Computed values

Compound & Symmetry & System & Functional & E$_{vac}$ − E$_{VBM}$ [eV] & experimental value \\
\hline
NiSe2 & P-3m1 & sheet, 1 layer & DFT-LDA & 4.87 & - \\
RbLiSe & P4/nmm & (100) surface, 20.5 Å film & GGA-PBEsol & 3.98 & - \\
BaTiO3 & C2/c & (001) surface, 5.9 Å film & r2SCAN+D3(BJ)-ATM & 5.70 & - \\
Re2SSe3 & P-1 & sheet, 1 layer & DFT-LDA & 5.54 & - \\
TiSn$_{3}$S$_{8}$ & P2/m & 2D sheet, 2 layers & DFT-LDA & 6.59 & - \\
ZrSn$_{2}$S$_{6}$ & P-31m & 2D sheet, 1 layer & rVV10 & 6.99 & - \\
ordered W$_{0.4}$Mo$_{0.6}$S$_{2}$ & Cm & 2D sheet, 1 layer & r2SCAN+rVV10 & 6.08 & - \\
SrSnO$_{3}$ & Cmcm & (110) facet, 6.1 Å film & r2SCAN meta-GGA & 5.76 & SrSnO3 (Pnma): ionisation energy = 7.923 eV (film, 11 nm, in situ UPS) \\
ordered Cd$_{0.5}$Hg$_{0.5}$Te & P3m1 & (11-20) facet, 9.2 Å film & r2SCAN meta-GGA & 5.45 & - \\
KScSeTe & R3m & (11-20) facet, 6.1 Å film & HSE03 & 4.58 & - \\
Cs$_{2}$PdTe$_{2}$ & Immm & (010) facet, 16.4 Å film & HSE06 hybrid DFT & 4.21 & - \\
Cd$_{5}$ZnSe$_{6}$ & P31m & (10-10) facet, 19.1 Å film & GGA-PBEsol & 5.65 & - \\
AgAlO$_{2}$ & - & thin film exposing the (100) face, about 11 Å thick, with Cu for the outermost Ag & GGA-PBEsol & 4.73 & - \\
BaSiF$_{6}$ & Fm-3m & (110) facet, 9.0 Å film & HSE12+SOC & 9.24 & - \\
ordered Mg$_{0.2}$Cd$_{0.8}$O & - & thin film exposing the (001) face, about 9 Å thick, with Zn for the outermost Cd & DFT-LDA & 5.99 & - \\
K2CdSnS4 & C2 & (100) surface, 7.1 Å film & GGA-PBEsol & 5.67 & - \\